Calculated properties

Within DFT-PBEsol, Ru6Co4CuNi (P3m1) (2 + 2 superlattice) is found to have a density of 10.95 g/cm³, a mean distance to the nearest neighbour of 2.502 Å, a lattice constant a of 2.628 Å, a lattice constant c of 48.91 Å, a mean distance from Ni to its 12 nearest neighbours of 2.567 Å and a mean distance from Cu to its 12 nearest neighbours of 2.604 Å. chalcopyrite MgSiSb2 was studied in DFT-r2SCAN, where its electron effective mass equals 0.40 m_e. Within HLE17, LaCsS2 (R-3m, #166) (remark: doubtful) is found to have a hole mass (harmonic mean over directions) of 1.381 m_e. Within DFT-HSE06, La2VWN4 (Pmmm) (3 + 3 superlattice) is found to have a volume of 14 Å³/atom. Within DFT-HSE06, NiCuCo2Mo4 (Pmm2, #25) (superlattice period 1 + 1) is found to have a calculated band gap of 0.0 eV. ZrHfTeSe (Pm, #6) (superlattice period 1 + 1) was studied in DFT-HSE06, where its calculated band gap equals 0.0 eV. Within BLYP, SrAsH (R3m) is found to have a volume of 24 Å³/atom. Ba8PbGeP2 (P4/mmm) (2 + 2 superlattice) was studied in DFT-r2SCAN, where its volume equals 42 Å³/atom. CsPbP (R3m) was studied in PET-OMAD-S (machine-learned potential), where its formation energy equals -0.3 eV/atom. GeScBiS2Te2 (Imm2, #44) (superlattice period 1 + 1) was studied in DFT-r2SCAN, where its density equals 5.394 g/cm³, its mean distance to the nearest neighbour equals 2.588 Å, its lattice constant a equals 5.597 Å, its lattice constant b equals 6.021 Å, its lattice constant c equals 11.80 Å and its mean distance from Sc to its 6 nearest neighbours equals 2.857 Å. SnCdN2 (I-42d, #122) was studied in vdW-DF2, where its calculated band gap equals 0.0 eV. Within DFT-r2SCAN, NbTi (P-6m2, #187) (superlattice period 3 + 3) is found to have a density of states within about 0.4 eV of the Fermi level of 1.314 states/eV per atom. Mn4BC (Pbcm) (2 + 2 superlattice) was studied in DFT-PBEsol, where its formation energy equals -0.2 eV/atom. MoSi (Pnma, #62) was studied in DFT-PBEsol (remark: doubtful: the average over energy may be far from the value at the Fermi level itself, and can even change the other way), where its density of states within about 0.4 eV of the Fermi level equals 0.449 states/eV per atom. Within DFT-PBEsol, Ti2Pb (Cmcm) is found to have a density of states within about 0.4 eV of the Fermi level of 1.117 states/eV per atom. Pb3Sn3SeSTe4 (P1, #1) (superlattice period 2 + 2) was studied in BEEF-vdW (remark: doubtful), where its hole mass (harmonic mean over directions) equals 0.152 m_e. FeNiGe2 (P6/mmm) (1 + 1 superlattice) was studied in DFT-PBEsol, where its volume equals 14 Å³/atom. Within DFT-HSE06, SnCu2MgS4 (P-42m, #111) is found to have a calculated band gap of 1.2 eV. Experimentally, SnCu2MgS4 (I-42m) has a band gap of 1.6 eV. Within DFT-HSE06, BiIn8Sb (P-3m1, #164) (superlattice period 2 + 2) is found to have a calculated band gap of 0.0 eV. SnPb3SeSTe2 (Cm, #8) (superlattice period 1 + 1) was studied in DFT-PBEsol (remark: doubtful: the gap is so narrow that the bands may be inverted), where its hole mass (harmonic mean over directions) equals 0.111 m_e. Within WC, LuGe (Cmcm, #63) is found to have a density of states within about 0.4 eV of the Fermi level of 0.451 states/eV per atom. Hf2Pd2Ni2ZnGa (P-4m2) (2 + 2 superlattice) was studied in OFR2, where its volume equals 15 Å³/atom. Within PET-OMat-S (machine-learned potential), AlScTe2 (P-3m1, #164) (superlattice period 4 + 4) is found to have a shear modulus (Hill average) of 27.55 GPa, a Young's modulus (Hill average) of 68.37 GPa, a Poisson's ratio (Hill average) of 0.241, a longitudinal speed of sound in a polycrystal of 3.936 km/s, a transverse speed of sound in a polycrystal of 2.299 km/s and an elastic Debye temperature of 256.1 K. Within DFT-r2SCAN, K2TaNbO6 (R3m) (2 + 2 superlattice) (remark: doubtful) is found to have a hole mass (harmonic mean over directions) of 1.496 m_e. Within SevenNet-l3i5 (machine-learned potential), rocksalt VC is found to have a volume of 9 Å³/atom. As measured, it has a volume of 9.14 Å³/atom (diffraction). Ta4ReWMnCr (Pmm2) (1 + 1 superlattice) was studied in HISS+SOC, where its calculated band gap equals 0.0 eV. Within r²SCAN+D3(BJ), SnGa2Al2Ca2Ge (Cmmm, #65) (superlattice period 1 + 1) is found to have a density of states within about 0.4 eV of the Fermi level of 0.400 states/eV per atom. Within DFT-PBEsol, In2SeS (P4/mmm) (1 + 1 superlattice) is found to have a bulk modulus of 62 GPa. Within DFT-r2SCAN, ZnSr3 (P4/mmm, #123) is found to have a density of states within about 0.4 eV of the Fermi level of 0.957 states/eV per atom. Zr2PtCo3Si2Ge2 (Pmm2) (1 + 1 superlattice) was studied in DFT-HSE06, where its volume equals 14 Å³/atom. InHS (P-1, #2) was studied in PET-OMAD-S+D3(BJ) (machine-learned potential) (remark: doubtful: it relaxed to a cell whose proportions differ from the given one's by over 8%), where its volume equals 20 Å³/atom. Within DFT-r2SCAN, Al2Ag2La (I4/mmm, #139) is found to have a formation energy of -0.4 eV/atom.